KSrSb (P4/nmm) by rVV10 → V/N 43.5 Å3/atom
BaTiIrGa (F-43m) by DFT (PBEsol) → V/N 19.0 Å3/atom
TiNbZn2 (P4/mmm), +2% uniaxial strain along [100] by HSE12 → V/N 15.7 Å3/atom
Ga2PSb (R3m), -1.2% uniaxial strain along [0001] by PET-MAD-S 1.6 (machine-learned potential) → V/N 24.3 Å3/atom
AuPAs (P3m1) by SevenNet-l3i5 (machine-learned potential) → V/N 18.8 Å3/atom
Ga2AlAsTe3 (Cm) by SG4 → V/N 27.7 Å3/atom
InAl4PSb4 (R3m) by MACE-MPA-0 (machine-learned potential) → V/N 28.9 Å3/atom
Sc4Al3GaO12 (P-1) by TM → V/N 9.6 Å3/atom
NiCu3In2 (P-3m1), +1.2% biaxial strain in the (10-10) plane by BLYP → V/N 16.0 Å3/atom
Fr2PtH2 (I4/mmm) by MS2 → V/N 26.6 Å3/atom
CdSe (P3221) by PET-MAD-S 1.6+D3(BJ) (machine-learned potential) → V/N 24.7 Å3/atom; vs observed: CdSe (P63mc): volume = 28.05 Å³/atom (diffraction)
Sr2CaIn3Bi6 (C2/m) by vdW-DF-cx → V/N 30.4 Å3/atom
VSb2 (I4/mcm) by r2SCAN+rVV10 → V/N 19.8 Å3/atom; vs observed: volume = 20.18 Å³/atom (293 K, diffraction)
La2O3 (P-3m1), at 8 GPa by PET-OMat-S (machine-learned potential) → V/N 15.5 Å3/atom; vs observed: La2O3 (Ia-3) at ambient pressure: volume = 18.62 Å³/atom (diffraction)
MgZnZr6O2 (Fm-3m) by PBEsol+U → V/N 17.3 Å3/atom
PtAl4Si (P4/mmm) by HSE12s → V/N 17.3 Å3/atom
Zn2STe (P3m1), +1% uniaxial strain along [11-20] by MACE-MPA-0 (machine-learned potential) → V/N 25.1 Å3/atom
CN (Pnnm) by PET-OMAD-S (machine-learned potential) → V/N 6.2 Å3/atom
InGa2Al3Sb6 (P3m1), at 1 GPa by DFT (r2SCAN) → V/N 29.6 Å3/atom
Ga3AlAs2Sb2 (R3m) by DFT-LDA → V/N 25.1 Å3/atom
SrPtP (P63/mmc) by vdW-DF3-opt2 → V/N 21.8 Å3/atom
BaCu2Al (R-3m) by DFT-LDA → V/N 21.4 Å3/atom
Cs2TlInTe2 (Pm), 1 + 1 superlattice by DFT (PBEsol) → V/N 43.4 Å3/atom
Si (Cmmm) by AM05 → V/N 14.6 Å3/atom; vs observed: Si (Fd-3m): volume = 20.02 Å³/atom (298 K, diffraction)
Li2ScO6I (R-3), at 8 GPa by PET-OMat-S (machine-learned potential) → V/N 10.3 Å3/atom
Sn3GeSi (R3m) by MACE-MPA-0 (machine-learned potential) → V/N 29.4 Å3/atom
antiperovskite Y3AlC by DFT (r2SCAN) → V/N 23.3 Å3/atom
ScGaAl2N4 (Cmmm), at 12 GPa by PET-OMat-S (machine-learned potential) → V/N 9.2 Å3/atom
TlLiCd3O4 (Cm) by MACE-MPA-0 (machine-learned potential) → V/N 16.0 Å3/atom
Mg3BN3 (P4/mmm), -1.2% uniaxial strain along [110] by DFT (PBEsol) → V/N 10.6 Å3/atom; vs observed: unstrained Mg3BN3 (P63/mmc): volume = 12.46 Å³/atom (diffraction)
Be2Ta (P6/mmm) by DFT (r2SCAN) → V/N 11.4 Å3/atom
MgHgSe2 (R-3m) by DFT (PBEsol) → V/N 27.9 Å3/atom